## tetragonal MgZnPb2As4 in I-4, No. 82
WC results
formation energy: -0.05 eV/atom

## rhombohedral Sr2Rh3Mg in R-3m, No. 166
PBEsol+DMFT results
max. long-lived d moment (PM state): 0.097 Bohr magnetons
maximum instantaneous local moment of a d shell: 1.051 Bohr magnetons
effective mass enhancement: 1.212

## rhombohedral CsO3Cl in R3m, No. 160
HSE06 results
calculated band gap Eg: 7.31 eV

## Ca6Mg3AgAu2 in Cmmm
PET-OMAD-S (machine-learned potential) results
K0: 35 GPa

## MgSb2 in I4122
HSE06 results
formation energy: -0.26 eV/atom

## L12 PtPd3, (001) plane strained biaxially by -3%
SCAN results
volume per atom: 14.5 Å³/atom

## hexagonal HfNbN2 in P63/mmc, No. 194
PET-MAD-S 1.6 (machine-learned potential) results
isotropic shear modulus μ (Hill approximation): 130.0 GPa
modulus of elasticity (Hill average): 332.4 GPa
C11: 391.1 GPa
C12: 157.8 GPa
C13: 181.5 GPa
C33: 430.4 GPa

## trigonal Na2BaO2 in P-3m1, No. 164
PBEsol results
formation energy: -1.75 eV/atom

## trigonal Ni9CdIn2 in P-3m1, No. 164
PBEsol+SOC results
D(E) averaged from about 0.4 eV below to about 0.4 eV above EF: 1.240 states/eV per atom
largest local magnetic moment (spin contribution): 0.328 Bohr magnetons
highest atom-resolved orbital moment mL in absolute value: 0.031 Bohr magnetons

## Ta3RuCN3 in Pm
r2SCAN results
crystallographic density Dx: 13.33 g/cm³
nearest-neighbor distance averaged over all atoms: 2.138 angstrom
lattice constant a: 5.245 angstrom
length of lattice vector b: 2.929 angstrom
unit-cell edge length c: 5.673 angstrom
conventional-cell β: 93.78 °

## hexagonal LaYCu2O4 in P-6m2, No. 187, superlattice period 2 + 2
HSE06 results
volume per atom: 16.7 Å³/atom

## ScAgSSe in R3m
GAM results
remark: without LO-TO splitting
highest phonon wavenumber at q = 0 (without LO–TO splitting): 299 cm-1

## tetragonal Co2PtPdSi2 in P4mm, No. 99, uniaxially strained by +0.75% along [110]
PBEsol results
remark: without LO-TO splitting
highest phonon wavenumber at q = 0 (without LO–TO splitting): 435 cm-1

## cubic LiYRhSb in F-43m, No. 216
mBEEF results
formation energy: -0.98 eV/atom

## rock-salt ZnO
PBE0@PBE results
calculated min. direct gap: 4.481 eV
measured: ZnO (P63mc): band gap 3.44 eV (0 K, direct)

## scheelite ScVO4, (110) plane strained biaxially by +2%
r2SCAN results
volume per atom: 10.6 Å³/atom
measured: unstrained ScVO4 (I41/amd): volume 11.79 Å³/atom (296 K, diffraction)

## Sn4GeTe5 in I4
LDA results
volume per atom: 29.6 Å³/atom

## wolframite-type InTaO4
HSE06 results
lattice constant a: 4.837 angstrom
length of lattice vector b: 5.798 angstrom
unit-cell edge length c: 5.164 angstrom
crystallographic density Dx: 8.253 g/cm³
nearest-neighbor distance averaged over all atoms: 1.960 angstrom
conventional-cell β: 91.36 °
measured: a = 4.829, b = 5.779, c = 5.159 Å (powder XRD, on the paper's own axes)

## tetragonal ZnZrNi2 in P4/mmm, No. 123, constrained to the MgZrNi2 lattice
PBEsol results
remark: without LO-TO splitting
highest phonon wavenumber at q = 0 (without LO–TO splitting): 173 cm-1

## monoclinic AgZnSO4F in C2/c, No. 15
PBEsol results
remark: without LO-TO splitting
highest phonon wavenumber at q = 0 (without LO–TO splitting): 1073 cm-1

## cubic CdZn3Te4 in P-43m, No. 215
r2SCAN results
formation energy: -0.55 eV/atom

## monoclinic SrAl4O7 in C2/c, No. 15, uniaxially strained by -1% along [010]
SevenNet-0 (machine-learned potential) results
E_strain: 0.645 meV atom⁻¹
σ_uniaxial (tensile > 0): -1.522 GPa

## orthorhombic BaSrCa2Sn2 in Pmn21, No. 31
r2SCAN results
directionally averaged hole effective mass (harmonic mean): 0.418 m_0
Γ-point frequency of the computational cell's topmost phonon branch: 179.7 cm-1
ΔH_mix relative to BaCaSn (Pnma) and SrCaSn (Pnma): 3.967 meV atom⁻¹

## rhombohedral Cs3PS3 in R3m, No. 160, uniaxially strained by -0.75% along [1-100]
r²SCAN+D3(BJ) results
average high-frequency dielectric constant: 3.698
direction-averaged n(0): 1.923